Computed values

ScPdGe (space group Pnma) / r2SCAN / imaginary part of the dielectric constant due to interband transitions at 3 eV 10 / imaginary part of the dielectric constant due to interband transitions at 5 eV 8.6
triclinic CaCrO₃ (space group P-1, triclinic) / r2SCAN+U / net spin moment 0.40 μ_B/atom
Zr3NiRh2Al3 (space group P-62m) / r2SCAN / R(450 nm) 55 % / R(550 nm) 61 % / R(633 nm) 56 % / R(650 nm) 56 %
tetragonal Na₂MgCrH₆ (space group P4/mmm, tetragonal) / r2SCAN / spectral width of the hyperbolic regime 1.44 eV / mean ε2 over 800–2500 nm (interband only, no Drude term) 1.4
rhombohedral Li₂CdSnBr₆ (space group R3, rhombohedral) / r2SCAN+rVV10 / n-type DOS effective mass 3.1 m₀ / effective density of states at the conduction band edge at 300 K 1.4e+20 cm^-3 / gap to the next-higher conduction band 0.86 eV / hole effective mass 2.7 m₀ / DOS effective mass m*_DOS (holes) 8.0 m₀ / NV (300 K) 5.7e+20 cm^-3
KAuSe2 (space group P4/mbm) / r2SCAN+rVV10 / n-type DOS effective mass 3.4 m₀ / effective density of states at the conduction band edge at 300 K 1.6e+20 cm^-3 / gap to the next-higher conduction band 0.00 eV / hole effective mass 1.5 m₀ / DOS effective mass m*_DOS (holes) 1.9 m₀ / NV (300 K) 6.4e+19 cm^-3
cubic Er₂Sn₂O₇ (space group Fd-3m, cubic) / HSE06 (remark: 4f levels left out) / theoretical bandgap 4.52 eV
monoclinic NiMn(PO₄)₂ (space group P2₁/m, monoclinic) / r2SCAN+U / electron effective mass along b 0.96 m₀ / effective electron mass in the a direction 7.0 m₀
cubic YPd₄Au₃O₁₂ (space group Im-3, cubic) / r2SCAN / theoretical band gap including spin-orbit coupling 0.00 eV
monoclinic Y₂CoCrO₆ (space group P2₁/c, monoclinic) / r2SCAN+U / modulus of rigidity (G) 104 GPa / Young's modulus E 267 GPa / Poisson's ratio 0.28 / ρ 6.00 g/cm3 / bulk modulus B 203 GPa / universal elastic anisotropy index 0.17
La2Pt3AlGe4 (space group P-4m2) / r2SCAN / average volume per atom 19.6 Å³ per atom
MgFe4Al8 (space group I4/mmm) / r2SCAN / R(450 nm) 49 % / R(550 nm) 47 % / R(633 nm) 50 % / R(650 nm) 51 %
tetragonal Pd₅ZnSi (space group P4/mmm, tetragonal) / r2SCAN (remark: metallic, and in good metals electrons carry most of the heat) / ratio of bulk to shear moduli (K/G) 3.17 / longitudinal elastic wave velocity (vl) 4.93 km s⁻¹ / vt 2.32 km s⁻¹ / average sound velocity 2.62 km s⁻¹ / Debye temperature TD 317 K / minimum lattice thermal conductivity 0.88 W/(m K)
monoclinic C₁₅H₁₄N₂O₄ (space group C2/c, monoclinic) / r2SCAN+rVV10 / shortest C–H distance 1.08 Å / shortest C–O distance 1.21 Å / shortest C–N distance 1.34 Å / C–C nearest-neighbor distance 1.39 Å
orthorhombic KNiPO₄ (space group Pna2₁, orthorhombic) / r2SCAN+U / average volume per atom 14.0 Å³ per atom; vs experiment: volume = 14.12 Å³/atom (diffraction)
orthorhombic Ca₃In₂Ga₉ (space group Immm, orthorhombic) / r2SCAN / bare intraband plasma frequency ħω_p 5.26 eV / minimum unscreened plasma energy over polarizations 4.68 eV / lowest-energy plasmon 12.95 eV / −ε′/ε″ (633 nm) 0.14 / solar absorptance αs (opaque) 32 % / visible light transmittance of a 10 nm film 14 %
G-phase Nb₆Ni₁₆Si₇ / r2SCAN / DOS at the Fermi level 0.63 per eV per atom
orthorhombic FeCo₅Pt₆ (space group Immm, orthorhombic) / r2SCAN / ρ 15.6 g/cm3
RbV2WO8 (space group C2/m) / r2SCAN+U / shortest V–O distance 1.61 Å / shortest W–O distance 1.93 Å / shortest Rb–O distance 3.01 Å
MnCu3 (space group P63/mmc) / r2SCAN / average Bader volume per Mn atom 11.2 Å³ / average Bader volume per Cu atom 12.7 Å³
tetragonal Ti₂RuPd (space group P4/mmm, tetragonal), 99Ru Mössbauer spectrum / r2SCAN / δ(Ru) relative to metallic Ru 0.07 mm/s / electric quadrupole interaction parameter eQV_zz for ruthenium -0.28 mm/s / Ru-site Vzz -3.68 ×10²¹ V/m² / Ru-site field-gradient asymmetry parameter 0.00
Tl2DyBiS4 (space group P2/m) / HSE06 (remark: 4f levels left out) / theoretical bandgap 1.29 eV
monoclinic RbNa₃Ag₂As₂ (space group Pm, monoclinic) / r2SCAN+rVV10 shifted to the HSE06 gap / n(0) 2.91 / high-frequency dielectric constant 8.46 / n(589 nm) 3.52 / Δn (long-wavelength limit) 0.656 / refractive-index anisotropy at 589 nm 0.841 / energy at which direct absorption first reaches 1 per micrometre 1.59 eV
tetragonal Sc₆ZrSn (space group P4/mmm, tetragonal) / r2SCAN / average Bader volume per Sc atom 17.3 Å³ / average Bader volume per Zr atom 43.1 Å³ / average Bader volume per Sn atom 41.9 Å³